Relaxed structures from a DFT study of Bi on Zn's site in ZnS (F-43m)

They can include metastable forms and reference structures, such as a clean host or a free molecule. Learned potentials proposed many of the starting structures, and made any amorphous part.

A periodic cell (BiS27Zn26, charge +3), relaxed in r2SCAN:
54
Lattice="-8.0852 0 8.0852 0 8.0852 8.0852 -8.0852 8.0852 0" pbc="T T T"
Zn -2.789 2.795 0.072
Zn -5.316 5.317 0.096
Zn -5.379 2.697 2.702
Zn -2.698 5.377 2.701
Zn -2.777 0.08 2.778
Zn -0.082 2.786 2.788
Zn -7.992 5.318 2.769
Zn -5.305 7.991 2.784
S -4.039 4.03 4.045
S -6.739 6.732 4.066
S -9.424 9.42 4.056
Zn -5.306 0.08 5.31
Zn -7.999 2.793 5.293
Zn -0.09 5.314 5.314
Zn -2.783 7.995 5.298
Zn -2.703 2.696 5.386
Zn -10.763 5.421 5.408
Zn -5.382 5.377 5.385
Zn -8.087 8.089 5.417
Zn -5.422 10.766 5.418
S -6.745 4.045 6.748
S -9.43 6.733 6.744
S -4.058 6.737 6.738
S -6.743 9.419 6.745
S -9.429 12.103 6.741
S -12.118 9.421 6.753
Zn -5.298 2.791 8.011
Zn -2.773 5.313 7.994
Bi -8.094 0.05 8.081
Zn -8.085 5.425 8.086
Zn -10.754 8.09 8.086
Zn -5.415 8.09 8.085
Zn -8.086 10.763 8.085
S -9.422 4.043 9.422
S -12.105 6.734 9.436
S -6.738 6.735 9.429
S -9.425 9.419 9.431
S -4.048 9.422 9.419
S -6.739 12.1 9.435
S -12.109 12.135 9.463
S -9.517 14.713 9.523
S -14.679 9.548 9.579
Zn -5.409 5.419 10.762
Zn -8.081 8.089 10.756
Zn -10.75 10.765 10.751
S -9.428 6.735 12.11
S -6.742 9.422 12.12
S -12.13 9.464 12.126
S -14.794 12.132 12.141
S -9.459 12.137 12.113
S -12.127 14.797 12.129
S -9.579 9.564 14.667
S -14.735 14.714 14.739
S -12.149 12.141 14.794

A periodic cell (BiS27Zn26, charge +1), relaxed in r2SCAN:
54
Lattice="-8.0852 0 8.0852 0 8.0852 8.0852 -8.0852 8.0852 0" pbc="T T T"
Zn -2.732 2.737 0.046
Zn -5.388 2.722 2.68
Zn -0.044 2.748 2.739
Zn -5.338 8.049 2.733
Zn -2.772 0.048 2.769
Zn -8.069 5.332 2.756
S -4.039 4.048 4.036
S -6.741 6.736 4.037
S -9.433 9.433 4.046
Zn -5.296 0.052 5.294
Zn -8.021 2.739 5.337
Zn -2.728 8.037 5.343
Zn -2.686 2.719 5.384
Zn -10.763 5.388 5.394
Zn -5.383 5.401 5.377
Zn -8.085 8.09 5.393
Zn -5.388 10.762 5.39
S -6.728 4.053 6.729
S -9.426 6.732 6.73
S -4.042 6.732 6.74
S -12.107 9.435 6.722
S -6.736 9.426 6.735
S -9.421 12.139 6.738
Zn -5.328 2.752 8.024
Zn -13.398 5.327 8.089
Zn -2.762 5.327 8.061
Zn -8.08 5.404 8.079
Zn -10.764 8.088 8.072
Zn -5.396 8.089 8.083
Zn -8.081 10.778 8.078
Bi -8.052 16.065 8.093
S -9.428 4.05 9.428
S -12.119 6.733 9.416
S -6.729 6.73 9.426
S -9.422 9.425 9.422
S -4.049 9.433 9.433
S -12.131 12.099 9.447
S -6.74 12.143 9.416
S -14.666 9.599 9.57
S -9.662 14.636 9.65
Zn -10.781 5.396 10.776
Zn -5.394 5.39 10.765
Zn -8.074 8.087 10.76
Zn -10.766 10.762 10.77
S -9.417 6.73 12.114
S -12.114 9.421 12.127
S -6.721 9.433 12.103
S -14.795 12.098 12.11
S -9.438 12.094 12.139
S -12.118 14.78 12.121
Zn -8.097 5.325 13.396
S -14.58 14.63 14.572
S -9.549 9.565 14.689
S -12.101 12.093 14.801

A periodic cell (BiS27Zn26, charge -1), relaxed in r2SCAN with forces of up to 0.13 eV/Å left:
54
Lattice="-8.0852 0 8.0852 0 8.0852 8.0852 -8.0852 8.0852 0" pbc="T T T"
Zn -5.419 2.797 2.671
Zn -2.76 0.137 2.816
Zn -8.093 5.391 2.808
S -4.048 4.089 4.038
S -6.728 6.792 4.03
S -9.405 9.496 4.05
Zn -5.297 0.135 5.342
Zn -2.703 2.712 5.375
Zn -10.761 5.401 5.404
Zn -0.043 5.4 5.373
Zn -5.404 5.451 5.382
Zn -8.084 8.126 5.39
Zn -8.031 2.704 5.461
S -6.708 4.092 6.749
S -4.076 6.774 6.734
S -6.717 9.45 6.749
S -9.429 12.059 6.718
S -9.419 6.769 6.752
S -12.111 9.492 6.755
Bi -8.337 15.351 7.901
Zn -2.662 5.445 8.008
Zn -10.719 2.71 8.143
Zn -5.387 2.755 8.143
Zn -13.373 5.393 8.069
Zn -8.065 5.428 8.101
Zn -10.779 8.127 8.088
Zn -5.386 8.112 8.107
Zn -8.082 10.78 8.085
S -12.136 6.783 9.437
S -14.795 9.573 9.437
S -12.106 12.139 9.421
S -6.77 12.215 9.401
S -9.42 4.096 9.461
S -6.704 6.75 9.466
S -9.417 9.45 9.452
S -4.058 9.486 9.462
S -9.867 14.529 9.922
Zn -13.524 8.207 10.724
Zn -8.017 2.746 10.759
Zn -10.786 5.453 10.774
Zn -8.065 8.11 10.786
Zn -10.788 10.818 10.794
Zn -13.421 13.475 10.814
S -9.427 6.771 12.109
S -12.111 9.433 12.135
S -6.717 9.486 12.116
S -14.802 12.12 12.125
S -9.41 12.056 12.219
S -12.108 14.847 12.177
Zn -10.752 8.113 13.507
Zn -13.446 10.807 13.47
S -14.409 14.563 14.429
S -9.422 9.472 14.843
S -12.041 12.067 14.845

A periodic cell (BiS27Zn26, charge -1, atomic moments summing to 1.3 μB), relaxed in r2SCAN with forces of up to 0.13 eV/Å left:
54
Lattice="-8.0852 0 8.0852 0 8.0852 8.0852 -8.0852 8.0852 0" pbc="T T T"
Zn -5.393 2.756 2.683
Zn -8.1 5.373 2.742
Zn -2.808 0.172 2.805
S -4.038 4.087 4.042
S -6.745 6.761 4.03
S -9.425 9.495 4.057
Zn -5.297 0.172 5.299
Zn -8.095 2.712 5.432
Zn -2.681 2.757 5.397
Zn -5.391 5.445 5.388
Zn -8.096 8.109 5.377
S -6.729 4.087 6.73
S -9.439 6.756 6.728
S -4.032 6.76 6.744
S -6.74 9.44 6.739
S -12.103 9.498 6.741
S -9.427 12.152 6.741
Zn -10.73 2.712 8.06
Zn -5.433 2.714 8.096
Zn -13.418 5.374 8.057
Zn -8.086 5.419 8.083
Zn -2.752 5.375 8.106
Zn -10.79 8.109 8.073
Zn -5.38 8.109 8.093
Zn -8.085 10.8 8.083
Bi -8.118 15.261 8.134
S -9.436 4.081 9.439
S -12.133 6.757 9.421
S -6.729 6.756 9.439
S -9.428 9.44 9.429
S -4.058 9.496 9.424
S -12.174 12.08 9.44
S -6.733 12.145 9.425
S -14.781 9.514 9.461
S -9.924 14.562 9.923
Zn -8.062 2.712 10.731
Zn -13.497 8.148 10.749
Zn -10.776 5.443 10.777
Zn -8.075 8.11 10.789
Zn -10.79 10.791 10.791
Zn -13.46 13.489 10.793
S -9.418 6.756 12.136
S -12.12 9.416 12.127
S -6.738 9.497 12.104
S -14.809 12.084 12.085
S -12.142 14.855 12.142
S -9.435 12.08 12.174
Zn -8.056 5.375 13.422
Zn -10.745 8.148 13.502
Zn -13.46 10.784 13.46
Zn -10.794 13.49 13.454
S -14.394 14.612 14.397
S -9.452 9.509 14.79
S -12.081 12.083 14.809

A periodic cell (BiS27Zn26, charge -3), relaxed in r2SCAN with forces of up to 0.31 eV/Å left:
54
Lattice="-8.0852 0 8.0852 0 8.0852 8.0852 -8.0852 8.0852 0" pbc="T T T"
Zn -2.299 0.454 2.296
Zn -5.327 2.73 2.669
S -3.979 4.064 4.019
S -6.664 6.735 4.017
S -9.334 9.505 4.042
Zn -8.02 8.076 5.326
Zn -5.346 5.444 5.37
Zn -10.725 10.791 5.357
Zn -5.559 0.117 5.555
S -6.688 4.061 6.676
S -9.381 6.728 6.681
S -3.996 6.743 6.687
S -12.071 9.44 6.696
S -6.669 9.405 6.695
S -9.38 12.062 6.686
Zn -5.428 2.61 8.029
Zn -10.643 2.707 7.956
Zn -8.019 5.403 8.046
Zn -10.743 8.078 8.037
Zn -8.019 10.773 8.034
Zn -5.283 8.089 8.071
Zn -10.785 13.481 8.167
Bi -8.868 15.2 8.726
S -4.022 9.589 9.321
S -12.169 11.947 9.334
S -9.355 4.053 9.409
S -12.076 6.724 9.395
S -6.668 6.742 9.402
S -14.769 9.412 9.374
S -9.369 9.401 9.4
S -6.635 12.065 9.373
S -10.953 14.517 10.431
Zn -8.053 13.592 10.594
Zn -13.457 8.141 10.722
Zn -16.015 10.767 10.72
Zn -10.738 10.798 10.732
Zn -13.273 13.551 10.721
Zn -10.702 5.418 10.75
Zn -8.009 8.085 10.772
S -9.373 12.188 12.017
S -9.345 6.724 12.124
S -12.054 9.414 12.097
S -6.699 9.487 12.09
S -14.765 12.115 12.078
S -12.576 14.649 12.618
Zn -13.416 10.798 13.423
Zn -8.097 10.88 13.362
Zn -10.777 13.515 13.372
Zn -10.67 8.139 13.497
Zn -16.043 13.462 13.506
S -9.323 9.534 14.686
S -12.048 12.094 14.79
S -14.867 14.846 14.93
Zn -13.433 13.467 16.068

A periodic cell (BiS27Zn26, charge -2, atomic moments summing to 0.7 μB), relaxed in r2SCAN with forces of up to 0.27 eV/Å left:
54
Lattice="-8.0852 0 8.0852 0 8.0852 8.0852 -8.0852 8.0852 0" pbc="T T T"
Zn -8.023 5.557 2.591
Zn -5.371 2.731 2.682
Zn -2.875 0.185 2.88
S -4.02 4.072 4.037
S -6.686 6.789 4.047
S -9.401 9.487 4.037
Zn -8.075 2.732 5.401
Zn -2.67 2.722 5.385
Zn -5.379 5.445 5.387
Zn -8.072 8.104 5.368
Zn -5.449 0.121 5.462
S -6.7 4.084 6.721
S -9.419 6.748 6.714
S -4.034 6.786 6.699
S -6.695 9.434 6.712
S -12.097 9.474 6.736
S -9.393 12.079 6.702
Zn -10.691 2.712 8.029
Zn -2.598 5.537 8.039
Zn -5.389 2.724 8.098
Zn -8.047 5.423 8.07
Zn -10.778 8.099 8.07
Zn -5.349 8.107 8.085
Zn -8.049 10.772 8.062
Bi -8.475 15.193 8.473
S -9.409 4.088 9.43
S -12.124 6.743 9.412
S -6.693 6.753 9.437
S -9.405 9.424 9.419
S -14.772 9.512 9.394
S -4.022 9.498 9.412
S -12.123 12.101 9.362
S -6.685 12.083 9.402
S -10.268 14.389 10.265
Zn -8.016 2.706 10.71
Zn -13.493 8.175 10.719
Zn -10.762 5.443 10.776
Zn -8.053 8.104 10.789
Zn -10.75 10.851 10.761
Zn -13.376 13.488 10.77
S -9.399 6.75 12.135
S -12.073 9.438 12.09
S -6.718 9.479 12.111
S -14.779 12.11 12.08
S -9.338 12.098 12.125
S -12.284 14.869 12.306
Zn -13.421 10.787 13.43
Zn -16.125 13.444 13.44
Zn -10.744 13.482 13.382
Zn -10.706 8.175 13.509
S -14.668 14.717 14.676
S -9.376 9.517 14.783
S -12.061 12.107 14.785
Zn -13.427 13.441 16.122

A periodic cell (BiS27Zn26, atomic moments summing to 0.7 μB), relaxed in r2SCAN with forces of up to 0.19 eV/Å left:
54
Lattice="-8.0852 0 8.0852 0 8.0852 8.0852 -8.0852 8.0852 0" pbc="T T T"
Bi -7.718 7.601 0.323
Zn -2.802 0.078 2.731
S -4.05 4.074 4.014
S -6.759 6.763 4.019
S -9.451 9.453 4.013
Zn -5.335 0.084 5.263
Zn -2.692 2.746 5.359
Zn -5.403 5.431 5.356
Zn -8.104 8.113 5.371
S -6.746 4.076 6.699
S -9.445 6.751 6.706
S -4.054 6.754 6.711
S -6.751 9.445 6.718
S -12.126 9.46 6.688
S -9.437 12.173 6.72
Zn -5.366 2.773 7.997
Zn -2.789 5.363 8.046
Zn -10.786 8.112 8.044
Zn -8.096 5.416 8.061
Zn -5.401 8.104 8.066
Zn -8.1 10.798 8.057
S -9.451 4.07 9.406
S -6.739 6.742 9.412
S -12.13 6.759 9.394
S -9.441 9.442 9.4
S -4.069 9.466 9.407
S -12.146 12.099 9.42
S -6.753 12.151 9.389
S -14.656 9.664 9.572
S -9.754 14.597 9.698
Zn -10.79 5.429 10.748
Zn -8.089 8.102 10.749
Zn -5.405 10.829 10.742
Zn -8.143 2.769 10.778
Zn -5.396 5.394 10.754
Zn -13.428 8.105 10.807
Zn -10.782 10.783 10.773
Zn -8.098 13.419 10.838
S -9.437 6.752 12.1
S -12.084 9.424 12.149
S -6.744 9.466 12.078
S -14.815 12.102 12.091
S -12.134 14.808 12.103
S -9.439 12.074 12.159
Zn -8.107 5.36 13.37
Zn -10.733 8.122 13.5
Zn -13.468 10.777 13.451
Zn -8.096 10.764 13.489
Zn -10.784 13.473 13.452
S -14.531 14.592 14.477
S -9.427 9.466 14.806
S -12.077 12.067 14.79
Zn -10.746 10.764 16.135
Zn -13.389 13.416 16.132

A periodic cell (BiS27Zn26, charge +2, atomic moments summing to 0.7 μB), relaxed in r2SCAN with forces of up to 0.12 eV/Å left:
54
Lattice="-8.0852 0 8.0852 0 8.0852 8.0852 -8.0852 8.0852 0" pbc="T T T"
Zn -2.779 2.78 0.064
Zn -5.327 5.327 0.069
Zn -5.381 2.697 2.701
Zn -2.701 5.38 2.702
Zn -2.767 0.057 2.769
Zn -0.067 2.777 2.779
Zn -8.014 5.325 2.76
Zn -5.32 8.012 2.768
S -4.04 4.033 4.044
S -6.736 6.733 4.061
S -9.428 9.423 4.055
Zn -5.315 0.058 5.318
Zn -8.015 2.78 5.304
Zn -0.066 5.324 5.326
Zn -2.771 8.012 5.312
Zn -2.7 2.697 5.386
Zn -10.766 5.413 5.405
Zn -5.381 5.38 5.386
Zn -8.086 8.087 5.41
Zn -5.411 10.769 5.409
S -6.739 4.049 6.744
S -9.429 6.737 6.742
S -4.054 6.735 6.74
S -12.117 9.425 6.744
S -6.739 9.425 6.741
S -9.429 12.108 6.741
Zn -5.307 2.777 8.024
Zn -2.759 5.323 8.02
Bi -8.09 0.041 8.081
Zn -8.085 5.413 8.085
Zn -10.761 8.088 8.085
Zn -5.409 8.088 8.086
Zn -8.084 10.763 8.085
S -9.428 4.049 9.429
S -12.111 6.735 9.434
S -6.739 6.736 9.431
S -9.429 9.425 9.431
S -4.049 9.424 9.429
S -6.737 12.106 9.433
S -12.116 12.134 9.46
S -14.656 9.593 9.603
S -9.566 14.676 9.572
Zn -5.405 5.411 10.766
Zn -8.084 8.088 10.76
Zn -10.762 10.768 10.76
S -9.43 6.734 12.113
S -6.739 9.423 12.117
S -12.13 9.456 12.127
S -14.798 12.133 12.137
S -9.458 12.134 12.118
S -12.127 14.796 12.129
S -9.607 9.603 14.644
S -14.687 14.679 14.69
S -12.14 12.136 14.798

A periodic cell (BiS27Zn26, atomic moments summing to 0.7 μB), relaxed in r2SCAN with forces of up to 0.11 eV/Å left:
54
Lattice="-8.0852 0 8.0852 0 8.0852 8.0852 -8.0852 8.0852 0" pbc="T T T"
Zn -5.387 2.787 2.699
Zn -2.764 0.116 2.818
Zn -8.085 5.372 2.804
S -4.024 4.097 4.06
S -6.736 6.77 4.053
S -9.417 9.485 4.078
Zn -5.267 0.117 5.324
Zn -8.015 2.756 5.405
Zn -2.666 2.767 5.413
Zn -10.76 5.401 5.409
Zn -5.381 5.448 5.401
Zn -8.078 8.12 5.409
S -6.704 4.086 6.755
S -9.418 6.756 6.752
S -4.033 6.764 6.769
S -12.086 9.487 6.75
S -6.726 9.455 6.766
S -9.404 12.176 6.766
Bi -8.361 15.606 7.819
Zn -5.41 2.696 8.102
Zn -2.784 5.34 8.113
Zn -13.365 5.372 8.086
Zn -8.067 5.425 8.103
Zn -10.759 8.121 8.092
Zn -5.378 8.122 8.114
Zn -8.068 10.816 8.102
Zn -10.767 2.757 8.155
S -12.113 6.769 9.436
S -14.813 9.487 9.437
S -9.403 9.456 9.446
S -6.737 12.208 9.433
S -9.414 4.085 9.465
S -6.713 6.758 9.457
S -4.043 9.482 9.467
S -12.168 12.072 9.46
S -9.773 14.59 9.806
Zn -13.507 8.136 10.746
Zn -8.063 2.696 10.756
Zn -10.765 5.448 10.791
Zn -8.055 8.122 10.792
Zn -10.78 10.781 10.797
Zn -13.458 13.485 10.798
S -9.4 6.765 12.139
S -12.136 9.417 12.119
S -6.704 9.482 12.129
S -14.796 12.075 12.09
S -9.428 12.083 12.179
S -12.107 14.816 12.151
Zn -8.053 5.346 13.392
Zn -10.79 8.105 13.466
Zn -13.458 10.781 13.476
S -14.453 14.6 14.494
S -9.512 9.591 14.745
S -12.077 12.085 14.826

A periodic cell (BiS27Zn26, charge -1), relaxed in r2SCAN with forces of up to 0.21 eV/Å left:
54
Lattice="-8.0852 0 8.0852 0 8.0852 8.0852 -8.0852 8.0852 0" pbc="T T T"
Zn -7.903 5.559 2.537
Zn -5.354 2.698 2.698
Zn -0.043 2.699 2.656
Zn -2.854 0.121 2.788
S -4.017 4.065 4.051
S -6.691 6.773 4.105
S -9.458 9.462 4.062
Zn -8.113 2.778 5.341
Zn -5.373 0.087 5.354
Zn -2.675 2.758 5.429
Zn -5.352 5.431 5.412
Zn -8.091 8.102 5.387
S -6.724 4.079 6.711
S -9.444 6.74 6.709
S -4.007 6.798 6.715
S -6.727 9.44 6.713
S -12.119 9.457 6.734
S -9.407 12.193 6.779
Zn -10.711 2.718 8.01
Zn -5.478 2.664 8.044
Zn -13.372 5.301 8.075
Zn -8.083 5.414 8.062
Zn -2.839 5.375 8.087
Zn -10.78 8.089 8.073
Zn -5.368 8.12 8.081
Zn -8.069 10.769 8.074
Bi -8.026 15.374 8.439
S -9.44 4.08 9.427
S -12.122 6.741 9.421
S -6.721 6.748 9.412
S -14.846 9.438 9.45
S -9.422 9.426 9.415
S -4.021 9.494 9.395
S -12.227 12.013 9.41
S -6.667 12.039 9.396
S -10.043 14.469 9.917
Zn -10.768 5.439 10.784
Zn -5.379 5.381 10.759
Zn -13.48 8.105 10.777
Zn -8.055 8.11 10.773
Zn -10.745 10.829 10.78
S -9.336 12.165 12.042
S -9.405 6.763 12.126
S -12.085 9.43 12.096
S -6.723 9.47 12.114
S -14.821 12.063 12.062
S -12.203 14.821 12.168
Zn -8.059 5.364 13.388
Zn -13.438 10.774 13.433
Zn -10.735 13.458 13.374
Zn -10.687 8.195 13.507
S -14.512 14.579 14.55
S -9.387 9.577 14.751
S -12.054 12.089 14.752

A periodic cell (BiS27Zn26, charge -1), relaxed in r2SCAN with forces of up to 0.17 eV/Å left:
54
Lattice="-8.0852 0 8.0852 0 8.0852 8.0852 -8.0852 8.0852 0" pbc="T T T"
Zn -2.763 0.097 2.781
Zn -8.102 5.394 2.753
S -4.061 4.065 4.024
S -6.747 6.769 4.016
S -9.429 9.469 4.04
Zn -5.303 0.098 5.324
Zn -0.059 5.378 5.347
Zn -8.029 2.744 5.399
Zn -2.711 2.704 5.372
Zn -5.425 5.426 5.364
Zn -8.097 8.103 5.378
Zn -2.598 7.996 5.487
S -6.716 4.071 6.74
S -9.433 6.742 6.737
S -4.112 6.727 6.742
S -6.742 9.437 6.74
S -12.127 9.47 6.742
S -9.451 12.077 6.725
Bi -0.361 7.417 7.725
Zn -2.748 5.368 8.037
Zn -10.772 2.745 8.139
Zn -13.414 5.394 8.068
Zn -8.082 5.402 8.089
Zn -10.792 8.102 8.075
Zn -5.412 8.093 8.089
Zn -13.502 10.798 8.139
Zn -8.095 10.783 8.078
S -12.153 6.769 9.426
S -9.432 9.437 9.431
S -4.065 9.459 9.437
S -12.139 12.084 9.447
S -6.766 12.187 9.403
S -9.429 4.069 9.455
S -6.72 6.728 9.45
S -14.791 9.534 9.463
S -9.816 14.562 9.793
Zn -10.806 5.424 10.746
Zn -5.422 10.838 10.749
Zn -8.08 8.093 10.758
Zn -13.503 8.198 10.753
Zn -16.115 10.799 10.754
Zn -10.804 10.764 10.815
Zn -13.461 13.446 10.806
S -9.431 6.73 12.056
S -6.733 9.458 12.106
S -14.817 12.085 12.127
S -12.117 14.823 12.14
S -12.088 9.37 12.169
S -9.421 12.086 12.162
Zn -13.443 10.763 13.453
Zn -10.781 13.469 13.474
S -14.46 14.563 14.442
S -9.502 9.62 14.754
S -12.093 12.087 14.832

A periodic cell (BiS27Zn26, charge -2, atomic moments summing to 0.7 μB), relaxed in r2SCAN with forces of up to 0.23 eV/Å left:
54
Lattice="-8.0852 0 8.0852 0 8.0852 8.0852 -8.0852 8.0852 0" pbc="T T T"
Zn -7.996 5.56 2.503
Zn -5.325 2.719 2.67
Zn -2.903 0.175 2.877
S -3.985 4.063 4.033
S -6.666 6.757 4.047
S -9.394 9.45 4.029
Zn -8.086 2.797 5.294
Zn -5.349 5.436 5.376
Zn -8.039 8.083 5.356
Zn -10.732 10.793 5.379
Zn -5.499 0.108 5.511
S -6.696 4.07 6.688
S -9.391 6.738 6.71
S -3.993 6.786 6.66
S -12.08 9.45 6.727
S -6.688 9.431 6.7
S -9.386 12.102 6.708
Zn -5.482 2.604 8.04
Zn -10.661 2.716 7.999
Zn -2.757 5.374 8.012
Zn -8.014 5.415 8.061
Zn -10.753 8.083 8.068
Zn -5.31 8.106 8.059
Zn -8.026 10.782 8.058
Bi -8.644 15.24 8.576
S -12.214 11.949 9.331
S -9.375 4.073 9.417
S -12.095 6.731 9.417
S -6.647 6.747 9.415
S -14.822 9.409 9.403
S -9.374 9.416 9.405
S -3.995 9.507 9.379
S -6.635 12.061 9.388
S -10.586 14.35 10.127
Zn -13.468 8.147 10.739
Zn -16.084 10.776 10.721
Zn -10.736 10.832 10.732
Zn -13.298 13.501 10.738
Zn -10.722 5.428 10.767
Zn -8.011 8.095 10.766
S -9.346 12.188 12.029
S -9.36 6.744 12.122
S -12.061 9.443 12.081
S -6.697 9.482 12.094
S -14.761 12.118 12.08
S -12.315 14.882 12.359
Zn -13.414 10.789 13.427
Zn -10.747 13.503 13.381
Zn -10.666 8.186 13.474
Zn -16.074 13.469 13.458
S -9.347 9.571 14.703
S -12.047 12.116 14.769
S -14.731 14.764 14.797
Zn -13.406 13.44 16.114

A periodic cell (BiS27Zn26, charge -3), relaxed in r2SCAN with forces of up to 0.30 eV/Å left:
54
Lattice="-8.0852 0 8.0852 0 8.0852 8.0852 -8.0852 8.0852 0" pbc="T T T"
Zn -5.337 2.7 2.687
Zn -3.157 0.307 3.181
S -3.991 4.067 4.011
S -6.665 6.717 3.977
S -9.382 9.482 4.01
Zn -2.668 2.692 5.346
Zn -8.014 8.082 5.287
Zn -8.117 2.754 5.381
Zn -5.358 5.462 5.368
Zn -5.772 0.207 5.788
S -9.386 6.758 6.646
S -6.611 9.391 6.637
S -9.303 11.987 6.592
S -6.691 4.079 6.702
S -3.965 6.712 6.682
S -12.11 9.493 6.75
Zn -10.697 2.731 7.976
Zn -8.023 5.44 8.038
Zn -10.753 8.088 8.017
Zn -5.259 8.083 8.041
Zn -7.972 10.722 7.994
Zn -10.548 13.417 8.004
Zn -5.381 2.73 8.111
Bi -8.928 15.222 8.903
S -6.576 11.998 9.322
S -12.031 12.05 9.31
S -9.373 4.082 9.392
S -12.094 6.733 9.374
S -6.628 6.756 9.403
S -9.337 9.383 9.365
S -14.757 9.487 9.381
S -3.99 9.496 9.405
Zn -7.994 13.45 10.539
S -10.705 14.473 10.646
Zn -10.722 5.432 10.738
Zn -13.477 8.153 10.706
Zn -16.046 10.811 10.71
Zn -10.695 10.783 10.712
Zn -13.097 13.676 10.716
Zn -7.994 8.083 10.777
S -9.301 12.088 12.031
S -14.691 12.178 12.024
S -9.359 6.732 12.114
S -12.044 9.418 12.065
S -6.74 9.502 12.134
S -12.618 14.993 12.641
Zn -10.722 13.671 13.125
Zn -13.377 10.832 13.385
Zn -16.027 13.462 13.446
Zn -10.693 8.151 13.497
S -12.012 12.177 14.703
S -9.364 9.498 14.768
S -14.996 14.807 15.012
Zn -13.43 13.465 16.036

A periodic cell (BiS27Zn26, charge -2, atomic moments summing to 0.7 μB), relaxed in r2SCAN with forces of up to 0.29 eV/Å left:
54
Lattice="-8.0852 0 8.0852 0 8.0852 8.0852 -8.0852 8.0852 0" pbc="T T T"
Zn -5.453 5.459 0.05
Zn -8.017 5.444 2.614
Zn -2.753 0.181 2.739
Zn -5.379 2.688 2.69
S -4.038 4.059 4.026
S -6.718 6.764 4.018
S -9.404 9.489 4.028
Zn -5.304 0.188 5.298
Zn -8.135 2.737 5.425
Zn -2.698 2.694 5.37
Zn -5.382 5.44 5.371
Zn -0.047 5.445 5.433
Zn -8.088 8.097 5.353
S -6.727 4.098 6.715
S -9.445 6.756 6.706
S -4.027 6.764 6.713
S -6.714 9.421 6.701
S -12.12 9.491 6.75
S -9.442 12.025 6.716
Zn -10.728 2.741 8.013
Zn -2.656 5.421 8.024
Bi -8.051 15.029 8.038
Zn -5.446 2.731 8.119
Zn -8.086 5.43 8.07
Zn -10.797 8.097 8.066
Zn -5.369 8.098 8.078
Zn -8.08 10.729 8.068
S -9.439 4.096 9.425
S -12.132 6.77 9.438
S -6.719 6.754 9.435
S -9.447 9.423 9.434
S -14.837 9.502 9.405
S -4.037 9.489 9.391
S -6.719 12.018 9.431
S -12.153 12.116 9.4
S -9.909 14.561 9.889
Zn -8.034 2.735 10.709
Zn -13.522 8.192 10.72
Zn -10.778 5.442 10.768
Zn -8.079 8.098 10.784
Zn -10.789 10.834 10.784
Zn -13.444 13.483 10.802
S -9.442 6.767 12.124
S -12.118 9.447 12.121
S -6.76 9.485 12.115
S -14.848 12.119 12.092
S -9.404 12.126 12.133
S -12.113 14.899 12.099
Zn -13.451 10.843 13.445
Zn -10.812 13.483 13.423
Zn -10.718 8.186 13.521
S -14.287 14.537 14.278
S -9.41 9.512 14.829
S -12.101 12.129 14.833
